Computed values

At the DFT (PBE) level, NiAs-type manganese selenide (#194) (under uniaxial strain of +1% in the [1-100] direction, other dimensions fixed) shows a frequency of the lowest Γ-point optical mode (negative values denote imaginary frequencies) of 72.34 cm⁻¹.
At the r2SCAN meta-GGA level, antifluorite Li2Te (Fm-3m) shows a mean atomic volume of 23 Å³ per atom. When it is measured, the volume is 22.93 Å³/atom (diffraction).